Measurements on CaRh2 (Fd-3m) find a band gap of 0 eV (a metal, no gap). According to OFR2, CaRh2 (Fd-3m) has a calculated band-gap energy of 0.0 eV.
At the B1WC level, ordered Mg<sub>0.5</sub>Zn<sub>0.5</sub>Hf<sub>0.5</sub>Ti<sub>0.5</sub>N<sub>2</sub> (P2/m, no. 10) (+1.2% biaxial strain in the (001) plane) shows a calculated band-gap energy of 1.8 eV.
At the r2SCAN+D3(BJ)-ATM level, KCaBiI<sub>6</sub> (potassium calcium bismuth iodide) (P312, no. 149) (-0.8% biaxial strain in the (0001) plane) shows a calculated band-gap energy of 3.2 eV.
According to r2SCAN+D3(BJ), In1 La1 S1 Se1 (Pm, no. 6) (on the lattice of LaAlSeS) has a calculated band-gap energy of 0.3 eV.